AuAg3In (R3m, rhombohedral), biaxially strained by +0.75% in the (0001) plane | r²SCAN | strain perpendicular to the (0001) plane -0.784 %
rock-salt YAs (Fm-3m) | optB86b-vdW | V/N 24.3 Å³/atom; vs measured: volume 24.21 Å³/atom (diffraction)
cubic CdSe (F-43m, cubic) | PBEsol | V/N 28.0 Å³/atom; vs measured: CdSe (P63mc): volume 28.05 Å³/atom (diffraction)
InScN2 (P3m1), +2% biaxial strain in the (0001) plane | PBE | electron effective mass m* 0.19 m0
In4AlSb5 (R3m, rhombohedral) | PBEsol (remark: doubtful: it includes the strain energy of another functional's geometry) | formation energy per atom -0.06 eV/atom
AgFeRhF6 (P4_2nm, tetragonal) | PBE+U | a 5.033 angstrom | lattice parameter c 10.04 angstrom
LiNbCl3 (P63/mmc) | SevenNet-l3i5 (machine-learned potential) | wavenumber of the lowest-lying optical phonon at the Brillouin zone centre (negative if imaginary) -128.0 cm-1
MnO2 (Fd-3m) | LDA | net magnetization 0.99 μB per atom
Sb2S3, isolated sheet | PW91 | computed band gap 0.71 eV
TaRu2Ag (Fm-3m, cubic) | RPBE | D(E) averaged from about 0.2 eV below to about 0.2 eV above E_F 1.375 states/eV per atom | average band velocity magnitude at E_F 2.843 10⁵ m/s
HfVNbS6 (P3m1, trigonal), using the HfZrNbS6 cell parameters | PBE+D3(BJ) | mean nearest-neighbor separation 2.484 angstrom | average distance from the V site to its 6 nearest neighbors 2.422 angstrom
NbWC2 (Pmmm, orthorhombic), P = 3 GPa | revPBE | V/N 12.1 Å³/atom